According to PBE, a neutral Zn antisite on the Pd site (Zn_Pd) (next to 3 La, 3 Pd and 6 Zn) in Zn5Pd5YLa [No. 156] (calculated in a cell of 36 atoms) has a near-Fermi-level density of states (DOS, window half-width ≈ 0.4 eV) of 0.427 states/eV per atom.
According to PBEsol, a neutral Ni-site vacancy (V_Ni) (next to 7 Fe and 5 Ni) in FeNi [No. 69] (calculated in a cell of 32 atoms) has an average displacement of first-nearest-neighbor atoms away from the defect site of -0.026 angstrom and a largest displacement of a host atom of 0.079 angstrom.
According to MACE-MPA-0 (machine-learned potential), the (11-20) surface of MgCdZn2O4 [P3m1] (8.3 Å film) has a surface energy γ of 0.8 J/m^2.
At the PBEsol level, KYO2 [R-3m] shows an ε∞ (isotropic average) of 3.625, a n_avg (long-wavelength limit, mean over directions) of 1.904 and an optical anisotropy Δn (ne − no) of -0.151.
According to rigid-ion Morse (force field), GeTiO4(100) [No. 65] (6.5-Å-thick slab) has a surface energy γ of 1.7 J/m^2.
At the PBE level, rock salt nickel oxide(001) (6.3-Å-thick slab) (remark: not the ground state) shows a maximum local spin moment of 1.331 μB.
According to r2SCAN, YScAl4N6 [Cm] has an orientationally averaged effective hole mass (harmonic average) of 1.434 m_0.
At the PBE level, a neutral H vacancy in SrBaH4 [P4/mmm] (24-atom cell, from the pure elements) shows a formation energy of 0.8 eV.
According to PBEsol, Al2B3P5(010) [No. 8] (6.8-Å-thick slab) has a valence band maximum below the vacuum level of 5.5 eV.
According to PBE, SnSiC2 [No. 186] has a heat of formation of 0.4 eV per atom.
According to PBEsol, HfZrO4 (HZO) [No. 119] has an elastic stiffness constant C44 of 21.49 GPa.
According to HSE06, AlGa2As2Sb(010) [No. 8] (6.3-Å-thick slab) has an electron affinity of 4.5 eV.
According to r2SCAN, Hf2CN(10-10) [No. 164] (5.5-Å-thick slab) has a work function φ of 3.6 eV.
At the MEAM (force field) level, L12 PtFe3 shows an atomic volume of 13 Å3/atom. Experiment gives it a volume of 14.49 Å³/atom (diffraction).
According to WC, the (110) surface plane of stishovite (silica) [No. 136] (5.9-Å-thick slab) (remark: doubtful: it includes the strain energy of another functional's geometry) has a surface energy γ of 1.0 J/m^2. Experimentally, SiO2 (phase not stated) has a mean surface energy of 0.287 J/m² (surface free energy in vacuo).
According to HSE06@PBE, LiNaSb2Se4(010) [No. 8] (8.6-Å-thick slab) has a valence band maximum below the vacuum level of 5.1 eV.